DFT results

Task: estimate the DFT-HSE06 result for CdGa7 (Fm-3m, #225).
Answer: formation energy from the elements 0.08 eV atom⁻¹

Task: estimate the DFT-PBEsol result for Al4ZrGeS10 (Amm2, #38) (remark: doubtful).
Answer: electron effective mass 0.73 m_e

Task: estimate the PET-OMAD-S (machine-learned potential) result for a two-dimensional crystal of WReSeS3 (uniaxial strain εxx = +1%, x ∥ shortest lattice vector).
Answer: elastic strain energy 0.751 meV/atom and uniaxial membrane stress (negative in compression) 0.895 N/m

Q: What does WC give for ScGaO3 (P63/mmc, #194) (in the ScInO3 lattice)?
A: The hole effective mass mh* harmonically averaged over directions is 0.512 m_e.

In the lab, unstrained GaTaO4 (P2/c) shows a band gap of 4.61 eV (powder, diffuse reflectance).
Q: What does DFT-PBEsol give for wolframite-type gallium tantalate (under biaxial strain of +1% in the (001) plane)?
A: The calculated band-gap energy is 3.50 eV.

Q: What does DFT-r2SCAN give for TaAu2 (Immm, #71)?
A: The formation energy from the elements is -0.05 eV atom⁻¹.

Task: estimate the vdW-DF-cx result for WRh3 (P63/mmc).
Answer: density of electronic states g(E) within roughly 0.2 eV on either side of the Fermi level 0.762 states/eV per atom

Task: estimate the DFT-HSE06 result for Ba3Pb2Nb4O15 (P3m1, #156).
Answer: calculated direct band gap 4.256 eV

Task: estimate the DFT-r2SCAN result for Hf2PdN (Cmcm, #63) ([100] axis strained uniaxially by +2%).
Answer: density of electronic states g(E) within roughly 0.2 eV on either side of the Fermi level 0.585 states/eV per atom, elastic strain energy 4.128 meV/atom and uniaxial stress (+ tensile, − compressive) 4.647 GPa

Q: What does TASK give for Mg2Hg3Te5 (I-4m2)?
A: The hole effective mass mh* harmonically averaged over directions is 0.247 m_e and the median photon energy hν for optical transitions is 4.080 eV.

Q: What does MACE-MPA-0+D3(BJ) (machine-learned potential) give for Sr2PbSnO (P4/mmm, #123)?
A: The formation energy from the elements is -1.32 eV atom⁻¹.

Task: estimate the DFT (LDA) result for C18H8Se4 (P21/c, #14).
Answer: calculated band-gap energy 1.74 eV

Q: What does DFT-HSE06 give for ordered ZnSn0.5Si0.5O3 (R3, #146)?
A: The atomic volume is 9.8 A^3/atom.

Task: estimate the MACE-MPA-0 (machine-learned potential) result for MnCo2PdNi4 (Pmmm, #47) (remark: without LO-TO splitting).
Answer: highest optical phonon frequency at Γ 237 cm^-1

Task: estimate the MACE-MPA-0 (machine-learned potential) result for Ta3HfO8 (Pmmm, #47).
Answer: atomic volume 10.6 A^3/atom

Q: What does PET-OMat-S+D3(BJ) (machine-learned potential) give for ZrTi2Pt3Si3 (P3m1, #156) (under biaxial strain of +2% in the (0001) plane)?
A: The atomic volume is 17.6 A^3/atom.